First-principles data

Ga7 Hf2 (space group P4/mmm) by DFT-PBE → compression modulus 88 GPa
AgGe3SbTe5 (space group R3m) by DFT-HSE06 → computed minimum direct band gap 0.92 eV
lanthanum cobalt manganite (space group P21/c) by r2SCAN+U → D_calc 6.84 g/cm³, ΔE vs. competing phases -37 meV per atom
Fe1 Lu1 Mn1 O4 (space group P21/m) by DFT-r2SCAN → V/N 12.4 Å^3/atom
B1 O3 Tl1 (space group R-3c) by DFT-r2SCAN → total magnetic moment per atom 0.00 μ_B/atom
Mo1 N4 Si2 (space group P63/mmc) by r2SCAN+D4 → V/N 10.2 Å^3/atom
Fr4 S5 Sb2 (space group Cm) by r2SCAN+rVV10 → V/N 37.4 Å^3/atom
Li1 Mg1 Mn2 Ni4 (space group P4/mmm) by DFT-r2SCAN → largest site-resolved magnetic moment 3.63 μB, μ_0M 1.11 T, magnitude of the spin polarization at the Fermi level 20 %, energy by which FM order is favored over the best competing order 88 meV per magnetic atom
CaMg2N2 (space group P-3m1) by the RPA on the volume (on PBEsol's orbitals) → RPA equilibrium volume 13.22 Å^3/atom
Ba2 Cl1 Cu1 O2 (space group R-3m) by DFT-PBE → V/N 25.5 Å^3/atom [observed: volume = 24.99 Å³/atom (diffraction)]
ZrRhSi (space group Pnma) by DFT-r2SCAN → V/N 16.0 Å^3/atom
Rb2CrF5 (space group P4/mmm) by DFT-HSE06 → lowering of the HSE06 energy gap when all spins are set parallel 0.61 eV, HSE06 band gap E_g for ferromagnetic ordering 4.50 eV
CsNpO4 (space group P4/mmm) by DFT-r2SCAN → D_calc 6.31 g/cm³, ΔE vs. competing phases -2 meV per atom, cohesive energy per atom 5.35 eV atom⁻¹
Rb2TeS2 (space group C2/c) by DFT-r2SCAN → total magnetic moment per atom 0.00 μ_B/atom
Ge1 In2 Na2 S6 (space group I-42d) by r2SCAN+rVV10 → D_calc 3.14 g/cm³, ΔE vs. competing phases 48 meV per atom, cohesive energy per atom 3.61 eV atom⁻¹ [observed: Ge1 In2 Na2 S6 (monoclinic, Cc): density = 3.255 g/cm³ (from X-ray cell)]
SrLaCuFeO5 (space group P4mm) by r2SCAN+U → computed minimum direct band gap 1.09 eV
Ba2CaUO6 (space group R-3) by DFT-HSE06 → computed minimum direct band gap 4.14 eV
Cl1 I1 Pt1 (space group P-1) by r2SCAN+rVV10 → D_calc 7.10 g/cm³, cohesive energy per atom 3.30 eV atom⁻¹
F7 Fe2 Fr1 (space group P4/mmm) by r2SCAN+U fit to orders, Monte Carlo → T_N (fit to magnetic configurations) 284 K
CaMn2Sb2 (space group P-3m1) by DFT-r2SCAN → D_calc 4.95 g/cm³, ΔE vs. competing phases -74 meV per atom, cohesive energy per atom 3.37 eV atom⁻¹
Cd1 O6 Sr2 W1 (space group R-3) by DFT-r2SCAN → total magnetic moment per atom 0.00 μ_B/atom
As2 Li1 Sn2 (space group R-3m) by DFT-r2SCAN → V/N 23.9 Å^3/atom
Br1 Cu6 O8 V1 (space group Fm-3m) by DFT-r2SCAN → D_calc 5.84 g/cm³, ΔE vs. competing phases 44 meV per atom, cohesive energy per atom 4.33 eV atom⁻¹, D(E_F) 0.36 per eV per atom
Bi1 Cu1 F6 (space group P42/m) by DFT-r2SCAN → D_calc 6.54 g/cm³, ΔE vs. competing phases 50 meV per atom, cohesive energy per atom 3.52 eV atom⁻¹